First-principles data

[rev-vdW-DF2] nickel (space group Fm-3m): elastic tensor component C12 = 168.2 GPa, elastic tensor component C44 = 131.8 GPa, maximum atom-resolved spin moment = 0.641 μB; vs lab value: C12 147.3 GPa (single crystal, 293 K, adiabatic), C44 124.7 GPa (fcc), ordered moment 0.6 μB (fcc, for Ni, 0 K, neutron diffraction)
[DFT (PBE)] cobalt (space group Fm-3m): elastic tensor component C12 = 172.2 GPa, elastic tensor component C44 = 144.3 GPa, maximum atom-resolved spin moment = 1.670 μB; vs lab value: C12 160 GPa (298 K), C44 92 GPa (298 K); Co (cubic close-packed (fcc), nanocrystalline, Fm-3m): ordered moment 1.8 μB (film, 21.6 nm, for Co, 300 K, SQUID magnetometry)
[revTPSS] bcc iron: elastic tensor component C12 = 176.2 GPa, elastic tensor component C44 = 118.6 GPa, maximum atom-resolved spin moment = 2.122 μB, ν (Hill average) = 0.309, longitudinal sound velocity v_l (polycrystalline) = 6.499 km s⁻¹, transverse acoustic velocity v_T in polycrystalline form = 3.416 km s⁻¹; vs lab value: C12 141 GPa (α, single crystal), C44 117 GPa (bcc), ordered moment 2.2 μB (for Fe, polarized neutron diffraction), Poisson's ratio 0.291 (isotropic-solid value), longitudinal speed of sound 5.95 km/s (polycrystal, 295 K), transverse speed of sound 3240 m/s (298 K, Armco iron)